First-principles data

EuBa2I5Br (P1) by DFT-PBE => calculated band-gap energy 1.2 eV
Zn4KSbO7 (P63mc) by DFT (r2SCAN) => calculated band-gap energy 1.7 eV
Au3PSe (R3m) by hybrid DFT (HSE06) => calculated band-gap energy 0.0 eV
CdZnS2 (P-4m2) by hybrid DFT (HSE06) => calculated band-gap energy 2.6 eV
HgTh2P2 (P4/nmm) by DFT (r2SCAN) => calculated band-gap energy 0.0 eV
AcFe2Ge2 (I4/mmm) by DFT (r2SCAN) => calculated band-gap energy 0.0 eV
Mg2H13B3 (Cc) by DD-RSH-CAM => calculated band-gap energy 10.2 eV
Sr2TiO4 (P21/c) by r²SCANh => calculated band-gap energy 5.7 eV; vs measured: Sr2TiO4 (I4/mmm): band gap 3.52 eV (powder, 295 K, diffuse reflectance)
CrPdLiF6 (P42nm) by r²SCAN+U => calculated band-gap energy 2.1 eV
LaMg3As3 (R3m) by hybrid DFT (HSE06) => calculated band-gap energy 1.1 eV
Hf2NbO6Br (P1) by r²SCAN+rVV10 => calculated band-gap energy 1.4 eV
LiSiBO4 (I-4) by hybrid DFT (HSE06) => calculated band-gap energy 8.6 eV
Ta3Co2B4 (C2/m) by DFT-PBE => calculated band-gap energy 0.0 eV
Ag2KPS4 (I-42m) by DD-RSH-CAM with spin-orbit coupling => calculated band-gap energy 2.9 eV; vs measured: optical gap 2.92 eV (at an unstated temperature, from a Tauc plot)
FeMnNa2O4 (P2/m) by r²SCAN+U => calculated band-gap energy 1.4 eV
SrTiF6 (R-3) by PBE0 => calculated band-gap energy 7.5 eV
KNaPdTe2 (Imm2) by hybrid DFT (HSE06) => calculated band-gap energy 0.7 eV
Cu5Ba2O6Br2 (Imm2) by r²SCAN+rVV10 => calculated band-gap energy 0.6 eV
CsAlI4 (P21/m) by hybrid DFT (HSE06) => calculated band-gap energy 4.2 eV
PaYBa2O6 (R-3) by hybrid DFT (HSE06) => calculated band-gap energy 5.5 eV
NiK3S3 (C2/m) by DFT (r2SCAN) => calculated band-gap energy 0.9 eV
UO2Cl2 (Pnma) by hybrid DFT (HSE06) => calculated band-gap energy 3.4 eV
MnNaSi2O6 clinopyroxene by DFT-PBE => calculated band-gap energy 0.8 eV
PtIr2Mg5 (P4/nmm) by DFT (r2SCAN) => calculated band-gap energy 0.0 eV